Simulation summary

CAM-B3LYP run on Mg2In3GaO8 (R-3m) finished: calculated widest gap near the Fermi level = 6.747 eV, calculated gap between filled and empty levels = 6.747 eV
DFT-r2SCAN run on Ta3VPt8Ni4 (I222) finished: mean distance from V to its 12 nearest neighbours = 2.713 Å
DFT (LDA) run on (11-20) InAl3BAs5 surface (R3m), slab thickness = 3.9 Å (remark: doubtful: it includes the strain energy of another functional's geometry) finished: surface energy = 0.55 J/m2
WC run on (101) CaCu4Zn2 surface (I4/mmm), slab thickness = 7.8 Å finished: density of states within about 0.2 eV of the Fermi level = 0.420 states/eV per atom
DFT-r2SCAN run on Ba2Ag3ZnAl4 (P-4m2), neutral Al vacancy (V_Al) (site 2 of 3), relative to the pure elements, supercell of 40 atoms finished: formation energy = 0.77 eV
DFT-r2SCAN run on (11-20) BaIr2PdGa4 surface (R-3m), slab thickness = 10.6 Å finished: work function = 3.81 eV
DFT-r2SCAN run on 15R-silicon carbide, vanadium-on-Si substitution (site 5 of 5), on 1 of 35 sublattice sites (remark: doubtful: the run may have ended in a false, metastable or unconverged electronic or spin state) finished: largest spin moment on one atom = 0.839 μB
PET-OMAD-S (machine-learned potential) run on MgZrPd (P31m), neutral Pd-on-Mg antisite defect (Pd_Mg), relative to the pure elements, supercell of 27 atoms finished: formation energy = -0.84 eV
HSE06+D3(BJ) run on Ca2LaN2 (R-3m), neutral La vacancy (V_La), relative to the pure elements, supercell of 35 atoms (remark: doubtful: it includes the strain energy of another functional's geometry) finished: formation energy = 5.92 eV
DFT-HSE06 run on (100) RbNa2AuO2 surface (Pnnm), slab thickness = 11.2 Å finished: mean distance to the nearest neighbour = 2.203 Å, distance between the film's outermost nuclei = 9.453 Å, shortest distance between two atoms = 1.979 Å
DFT-r2SCAN run on (10-10) Mg4AuZn3 surface (R-3m), slab thickness = 4.0 Å finished: surface energy = 0.97 J/m2
DFT-HSE06 run on V8Ni (I4/mmm) finished: density of states within about 0.2 eV of the Fermi level = 0.654 states/eV per atom
r²SCAN+D3(BJ) run on ruthenium diselenide (C2/m) finished: formation energy = -0.41 eV/atom; vs lab value: RuSe2 (Pa-3): formation enthalpy = -162.1 kJ/mol (298.15 K, static decomposition pressures)
DFT-r2SCAN run on FeNi7 (P-6m2), Ag-on-Ni substitution (Ag_Ni) (site 1 of 4), 3.57% Ag substitution finished: largest spin moment on one atom = 2.863 μB
PET-MAD-S 1.6 (machine-learned potential) run on Hf3ZrRe8 (P3m1) finished: bulk modulus = 170 GPa
HISS run on (010) Zr2CoGe surface (P2_1/m), slab thickness = 11.2 Å finished: density of states within about 0.2 eV of the Fermi level = 0.549 states/eV per atom
DFT-r2SCAN run on Ti2Rh9Cu (P4/mmm), neutral Rh vacancy (V_Rh) (site 1 of 4), simulation box of 48 atoms finished: density of states within about 0.4 eV of the Fermi level = 0.905 states/eV per atom
DD-PBE0 run on BaYSe2H (P4/mmm) finished: calculated band gap = 2.46 eV
WC run on HgZn4S5 (I-4), neutral H interstitial, 30-atom cell finished: calculated widest gap near the Fermi level = 1.366 eV, calculated gap between filled and empty levels = 0.000 eV
PBEsol+D3(BJ) run on Ba2SiSSe3 (P2_1/m), neutral Se vacancy (V_Se) (site 2 of 2), relative to the pure elements, supercell of 28 atoms (remark: doubtful: it includes the strain energy of another functional's geometry) finished: formation energy = 2.61 eV
MACE-MPA-0 (machine-learned potential) run on Ta3PbS6 (P63/mcm), Nb substituting for Ta (site 1 of 2), 1 in 12 finished: substitution energy = -0.01 eV
MACE-MPA-0 (machine-learned potential) run on V2Pd3 (Cmcm) finished: volume = 14.6 Å³/atom
HISS run on Co6NiCu3 (P3m1) finished: density of states within about 0.4 eV of the Fermi level = 0.273 states/eV per atom, spin polarisation near the Fermi level = -17.04 %, largest spin moment on one atom = 2.175 μB
DFT-HSE06 run on A15 trimolybdenum silicide (Pm-3n), Cr-on-Si substitution (Cr_Si), on 1 of 8 sublattice sites finished: substitution energy = 2.44 eV
MACE-MPA-0 (machine-learned potential) run on Ti4C3O (Pm-3m) finished: formation energy = -1.33 eV/atom
DFT-r2SCAN run on Ti2Pd9Al (P4/mmm) finished: density of states within about 0.4 eV of the Fermi level = 0.441 states/eV per atom
DFT-r2SCAN run on Sr2LaAl2Ge4 (C2/m) finished: density = 5.093 g/cm³, mean distance to the nearest neighbour = 2.747 Å, lattice constant a = 12.29 Å, lattice constant b = 4.218 Å, lattice constant c = 8.934 Å, β of the conventional cell = 112.0 °
DFT-PBEsol run on (100) Mg3Au2Zn2 surface (Cmmm), slab thickness = 10.1 Å finished: work function = 4.19 eV
PET-OMat-S (machine-learned potential) run on Sn2HgBi2 (P4/mbm) (remark: without LO-TO splitting) finished: highest zone-center phonon frequency = 106 cm-1
DFT-r2SCAN run on Hf2IrAl3 (R-3m), neutral Ir vacancy (V_Ir), relative to the pure elements, supercell of 24 atoms finished: formation energy = 3.83 eV
r²SCAN+rVV10 run on TcSi (P213), neutral Si-on-Tc antisite, 32-atom cell, Tc-rich (remark: doubtful: it includes the strain energy of another functional's geometry) finished: formation energy = 2.74 eV
PBEsol+DMFT run on Ni3CuO (Pm-3m), Cd-on-Cu substitution (Cd_Cu), on 1 of 8 sublattice sites finished: largest lasting moment of a d shell in the paramagnet = 0.243 μB, largest instantaneous moment of a d shell = 1.017 μB